DFT results

cubic indium(III) nitride, -3% biaxial strain in the (001) plane | PBE | volume: 15.7 A^3/atom [expt.: unstrained InN (P63mc): volume 15.39 Å³/atom (diffraction)]
Nb2AsP in Imm2, -0.75% biaxial strain in the (001) plane | PBEsol | volume: 16.2 A^3/atom
Pb3Sn2S2Se3 in R3m, -3% biaxial strain in the (001) plane | MACE-MPA-0 (machine-learned potential) | volume: 27.4 A^3/atom
Ba2HgB2O6 in R-3m | PBEsol | volume: 13.9 A^3/atom
Mo2RhNiAl4 in R-3m, at 12 GPa | r2SCAN | volume: 13.0 A^3/atom
Zn7S4Se3 in R3m | r2SCAN | volume: 20.9 A^3/atom
Al4P3As in I-42m | PET-OMAD-S (machine-learned potential) | volume: 21.0 A^3/atom
cubic strontium titanium oxide, -1.2% uniaxial strain along [111] | PBEsol | volume: 11.8 A^3/atom [expt.: unstrained SrTiO3 (Pm-3m): volume 11.85 Å³/atom (diffraction)]
rock-salt CdTe in Fm-3m, -1.5% uniaxial strain along [110] | PBEsol | volume: 26.9 A^3/atom [expt.: unstrained CdTe (F-43m): volume 34.01 Å³/atom (diffraction)]
cadmium metastannate (CdSnO3) in C2/m, +1% biaxial strain in the (010) plane | LDA | volume: 13.6 A^3/atom
Sn4C3Ge in P3m1 | rev-vdW-DF2 | volume: 19.0 A^3/atom
MgTi2O4 spinel in Fd-3m, -0.8% biaxial strain in the (001) plane | GFN1-xTB (tight binding) | volume: 9.2 A^3/atom
NbWCo4 in F-43m | PBEsol | volume: 11.9 A^3/atom
HfZrO4 in Pmmn, -1% uniaxial strain along [100] | PBE | volume: 11.4 A^3/atom
Pb2SeTe in P-4m2 | PBEsol | volume: 42.6 A^3/atom
Ga2NSb in P-4m2 | PBEsol | volume: 18.4 A^3/atom
Ba2ZrTiO6 in P4/mmm, at 10 GPa | PBE | volume: 13.4 A^3/atom
alpha-Sr2VO4 | PET-OMat-S (machine-learned potential) | volume: 13.9 A^3/atom [expt.: volume 13.22 Å³/atom (diffraction)]
tin carbide (SnC) in P6_3mc | SevenNet-l3i5 (machine-learned potential) | volume: 16.4 A^3/atom
CsKBrI in P4mm, +2% biaxial strain in the (100) plane | PET-OMAD-S (machine-learned potential) | volume: 47.2 A^3/atom
LiAuF6 in R-3, +0.8% biaxial strain in the (0001) plane | LDA | volume: 10.7 A^3/atom
TiNbC in R3m | PBEsol | volume: 13.3 A^3/atom
InGa2P2As in P3m1, at 2 GPa | MS2 | volume: 22.5 A^3/atom
TbGdNi2B8 in I4/mmm | PBE+U | volume: 10.2 A^3/atom